Calculations on LaMn7O12 (Im-3) with r2SCAN meta-GGA yield a largest atomic moment of 3.42 μB, a magnetisation of 1.57 T, a size of the spin polarisation at Fermi level of 100 % and a lead of parallel spins over the best other order of 6 meV per magnetic atom. When LaMn7O12 (C2/m) is measured, the ordered moment is 3.86 μB (for Mn, the largest, on the A-site manganese, at 1.5 K, by neutron diffraction, on a powder) and the net moment is 0.2 μB/atom (a remanent moment, at a low temperature, by magnetisation measurements, on a polycrystal).

With r²SCAN+U, we obtain for Nb6V3O11 (P-3m1) a largest atomic moment of 2.06 μB, a magnetisation of 0.00 T, a size of the spin polarisation at Fermi level of 0.00 % and a lead of parallel spins over the best other order of -14 meV per magnetic atom.

Calculations on orthorhombic VO2 (Pbcn, #60) with r2SCAN meta-GGA yield a largest atomic moment of 0.87 μB, a magnetisation of 0.40 T, a size of the spin polarisation at Fermi level of 100 % and a lead of parallel spins over the best other order of 24 meV per magnetic atom.

With r²SCAN+rVV10, we obtain for orthorhombic VTe3 (Cmcm, #63) a largest atomic moment of 1.06 μB, a magnetisation of 0.00 T, a size of the spin polarisation at Fermi level of 0.00 % and a lead of parallel spins over the best other order of -19 meV per magnetic atom.

With r2SCAN meta-GGA, we obtain for NiAs-type NiSe a largest atomic moment of 1.15 μB, a magnetisation of 0.00 T and a lead of parallel spins over the best other order of -198 meV per magnetic atom.

With r²SCAN+U, we obtain for monoclinic NiCr2O7 (P21/c, #14) a largest atomic moment of 1.68 μB, a magnetisation of 0.00 T and a lead of parallel spins over the best other order of -4 meV per magnetic atom.

With r2SCAN meta-GGA, we obtain for rhombohedral CoGa (R-3, #148) (remark: the magnetic order is undecided) a largest atomic moment of 2.10 μB, a magnetisation of 0.18 T, a size of the spin polarisation at Fermi level of 25 % and a lead of parallel spins over the best other order of -1 meV per magnetic atom.

With r2SCAN meta-GGA, we obtain for trigonal Mn2TiO6 (P-31m, #162) (remark: the magnetic order is undecided) a largest atomic moment of 2.56 μB, a magnetisation of 0.68 T and a lead of parallel spins over the best other order of 0.0 meV per magnetic atom.

With r2SCAN meta-GGA, we obtain for Heusler Co2MnSn (remark: the magnetic order is undecided) a largest atomic moment of 3.41 μB, a magnetisation of 1.15 T and a size of the spin polarisation at Fermi level of 28 %. In experiments on it, the ordered moment is 3.6 μB (L2_1, for Mn). In experiments on Co2MnSn (Fm-3m), the saturation magnetisation is 0.993 T (298 K, effective magnetisation, includes small anisotropy contribution; 100 nm film, ferromagnetic resonance).

With r²SCAN+U, we obtain for orthorhombic Cu5ZnPt2O8 (Immm, #71) (remark: the magnetic order is undecided) a largest atomic moment of 0.68 μB, a magnetisation of 0.06 T and a lead of parallel spins over the best other order of -21.5 meV per magnetic atom.

With r²SCAN+U, we obtain for tetragonal VWO4 (P-421m, #113) a largest atomic moment of 1.56 μB, a magnetisation of 0.00 T and a lead of parallel spins over the best other order of -1 meV per magnetic atom.

With r²SCAN+rVV10, we obtain for tetragonal MgVS2 (P4/mmm, #123) a largest atomic moment of 2.44 μB, a magnetisation of 0.00 T and a lead of parallel spins over the best other order of -129 meV per magnetic atom.

With r2SCAN meta-GGA, we obtain for BaMn2OTe2 (Imm2) a largest atomic moment of 3.70 μB, a magnetisation of 0.00 T and a lead of parallel spins over the best other order of -119 meV per magnetic atom.

Calculations on Na6MnO4 (P63mc) with r2SCAN meta-GGA yield a largest atomic moment of 3.81 μB, a magnetisation of 0.00 T and a lead of parallel spins over the best other order of -1 meV per magnetic atom.

Calculations on orthorhombic ReMnB2 (Pmc21, #26) with r2SCAN meta-GGA yield a largest atomic moment of 2.82 μB, a magnetisation of 0.00 T, a size of the spin polarisation at Fermi level of 0.00 % and a lead of parallel spins over the best other order of -73 meV per magnetic atom.

With r2SCAN meta-GGA, we obtain for monoclinic Ni5Al6O14 (C2/m, #12) a largest atomic moment of 1.61 μB, a magnetisation of 0.00 T and a lead of parallel spins over the best other order of -95 meV per magnetic atom.

With r2SCAN meta-GGA, we obtain for orthorhombic NaBa3O2 (Pmmn, #59) (remark: the magnetic order is undecided) a largest atomic moment of 0.01 μB, a magnetisation of 0.02 T and a size of the spin polarisation at Fermi level of 13 %.

With r²SCAN+U, we obtain for tetragonal Ba3CrO5 (P4/ncc, #130) a largest atomic moment of 1.49 μB, a magnetisation of 0.00 T and a lead of parallel spins over the best other order of -1 meV per magnetic atom.

Calculations on rhombohedral NdGd3Ge4O14 (R-3m, #166) with r2SCAN meta-GGA (remark: 4f moments left out; the magnetic order is undecided) yield a largest atomic moment of 6.80 μB, a magnetisation of 0.32 T and a lead of parallel spins over the best other order of -3 meV per magnetic atom.

With r²SCAN+U, we obtain for monoclinic Cr5O12 (P21/c, #14) a largest atomic moment of 2.27 μB, a magnetisation of 0.00 T and a lead of parallel spins over the best other order of -18 meV per magnetic atom.

Calculations on tetragonal Cu2SiO4 (I41/amd, #141) with r²SCAN+U yield a largest atomic moment of 0.71 μB, a magnetisation of 0.00 T and a lead of parallel spins over the best other order of -7 meV per magnetic atom.

With r2SCAN meta-GGA, we obtain for tetragonal CaCo2Ni2 (I4/mmm, #139) a largest atomic moment of 1.94 μB, a magnetisation of 0.77 T, a size of the spin polarisation at Fermi level of 62 % and a lead of parallel spins over the best other order of 32 meV per magnetic atom.

With r²SCAN+U, we obtain for tetragonal Ge2WO6 (P42/mnm, #136) a largest atomic moment of 0.92 μB, a magnetisation of 0.00 T and a lead of parallel spins over the best other order of -15 meV per magnetic atom.

Calculations on monoclinic Li2VO3 (C2/c, #15) with r²SCAN+U yield a largest atomic moment of 0.78 μB, a magnetisation of 0.00 T and a lead of parallel spins over the best other order of -6 meV per magnetic atom.